[DFT-r2SCAN] AlZn₂CdMn₄ in I4/mmm: volume per atom = 15 A^3/atom
[r2SCAN+rVV10] Cs₆AsBr₂Cl in P2₁/c: volume per atom = 50 A^3/atom
[DFT-HSE06] NbAcRa₂O₆ in P2₁: volume per atom = 17 A^3/atom
[DFT-PBEsol] Nb₅K₃O₁₀ in C2: volume per atom = 14 A^3/atom
[r2SCAN+rVV10] CrAl₂Cu₂Se₅ in C2: volume per atom = 22 A^3/atom
[DFT-HSE06] Ta₃Ra₂RbO₁₀ in Amm2: volume per atom = 15 A^3/atom
[r2SCAN+rVV10] BaSiO₂Cl₂ in P6₃/mmc: volume per atom = 23 A^3/atom
[r2SCANh] monoclinic double perovskite WCoSr₂O₆: volume per atom = 12 A^3/atom; vs observed: volume = 12.39 Å³/atom (diffraction)
[r2SCAN+rVV10] RuOCl₃ in P4₂/mnm: volume per atom = 20 A^3/atom
[r2SCAN+rVV10] BiHf₂S in P3̄m1: volume per atom = 22 A^3/atom
[DFT-HSE06] ZrGaF₅ in P4mm: volume per atom = 20 A^3/atom
[r2SCAN+rVV10] NaOH in P2₁/c: volume per atom = 10 A^3/atom; vs observed: NaOH (P21/m): volume = 10.98 Å³/atom (diffraction)
[DFT-HSE06] Be₂SiO₄ in I4̄2d: volume per atom = 8 A^3/atom; vs observed: Be2SiO4 (R-3): volume = 8.82 Å³/atom (diffraction)
[r2SCAN+U] Al2VO4(PO4) in C2: volume per atom = 16 A^3/atom
[DFT-HSE06] BaGeWN₄ in I4̄: volume per atom = 19 A^3/atom
[DFT-PBE] AuGdBaSe₃ in Cmcm: volume per atom = 28 A^3/atom; vs observed: volume = 26.25 Å³/atom (diffraction)